Calculated properties

## (010)-oriented Cd$_2$Zn$_4$(NH$_2$)$_3$F$_9$ surface in Pmn2$_1$
r²SCAN results
remark: perhaps lowered by a distortion
surface energy: 0.48 J/m2

## PuB2O6 in C2/c, (001) surface
HSE06, as a correction to r²SCAN+rVV10 results
ionisation energy by HSE06: 8.96 eV
electron affinity by HSE06 at the most stable face: 5.37 eV

## Zr2AlSi3 in Amm2, (102) surface
r²SCAN results
surface energy: 1.67 J/m2

## NaTl in P4/mmm
r²SCAN results
volume: 27.2 Å³/atom
experimental value: NaTl (Fd-3m): volume 26.19 Å³/atom (diffraction)

## KCuHfS$_3$ in Cmcm
DD-r²SCANH with spin-orbit coupling results
excess of the least direct gap over the band gap by DD-r2SCANH: 0.03 eV

## HgBe$_3$Te$_4$ in I-42m, H at an interstitial site
the study of a defect (r²SCAN+rVV10, against HSE06's band edges) results
defect's formation energy in mid-gap, under the growth that favours it: 1.72 eV

## Mg$_6$TiO$_8$ in Cmcm
HSE results
net moment: 0.00 μB/atom

## Hf6Ge7Se7 in Amm2
r²SCAN+rVV10 results
density: 9.18 g/cm³
energy above competing phases: 85 meV/atom
cohesive energy: 5.33 eV/atom
states at Fermi level: 0.12 per eV per atom

## Li$_3$BiO$_4$ in P4$_2$/mnm
r²SCAN+rVV10 results
shear modulus: 63 GPa
Young's modulus: 155 GPa

## (101)-oriented RbSr$_3$Cu$_{12}$O$_{16}$ surface in C2/m
r²SCAN results
surface energy: 0.59 J/m2

## SrLa$_{23}$V$_7$O$_{44}$(CO$_4$) in Pm
HSE results
remark: the magnetic order is undecided
largest atomic moment: 1.44 μB
magnetisation: 0.13 T
lead of parallel spins over the best other order: 0.0 meV per magnetic atom

## (001)-oriented NaPaO$_3$ surface in P4/nmm
r²SCAN+rVV10 results
ionization energy: 1.77 eV

## (001)-oriented NiSe$_2$O$_7$ surface in P2$_1$
HSE06, as a correction to r²SCAN+U+rVV10 results
ionisation energy by HSE06: 9.85 eV
electron affinity by HSE06 at the most stable face: 5.36 eV

## RbCuSiS$_3$ in C2/m
r²SCAN+rVV10 results
bulk modulus: 14 GPa

## SrO in P63/mmc
r²SCAN results
density: 5.03 g/cm³
cohesive energy: 5.26 eV/atom
experimental value: SrO (Fm-3m): cohesive energy 5.2 eV per atom (atomization enthalpy at 298 K, from measured heats, thermochemical cycle); SrO (rock salt, Fm-3m): density 5.009 g/cm³ (298 K, X-ray density)

## Mg$_4$SnAs$_4$ in Pnma
r²SCAN+rVV10 results
energy of formation: -0.56 eV/atom

## Ni$_2$Pt$_6$Si$_8$H in P1, NSP calculation
r²SCAN results
volume: 13.8 Å³/atom

## Sc$_2$NF in P6$_3$/mmc
r²SCAN results
shear modulus: 46 GPa
Young's modulus: 122 GPa

## BSe in R-3m, interstitial H
the study of a defect (r²SCAN+rVV10, against HSE06's band edges) results
defect's formation energy in mid-gap, under the growth that favours it: 2.73 eV

## LiY2CuSe4 in P2/m
r²SCAN results
density: 5.06 g/cm³
energy above competing phases: 2 meV/atom
cohesive energy: 4.67 eV/atom

## (001)-oriented MgSc$_8$(SH)$_6$Se$_2$S$_8$ surface in C2
r²SCAN results
ionization energy: 6.53 eV

## ordered CoSe$_{0.5}$S$_{1.5}$ in P2$_1$
r²SCAN results
bulk modulus: 110 GPa

## Pt4Cu3Hg2 in Cmmm, (010) surface
RPBE results
adsorption energy of O by RPBE: 2.50 eV
adsorption energy of OOH by RPBE: 4.08 eV
adsorption energy of O less that of OOH by RPBE: -1.58 eV

## VO$_2$F in Cc
r²SCAN results
shear modulus: 42 GPa
Young's modulus: 85 GPa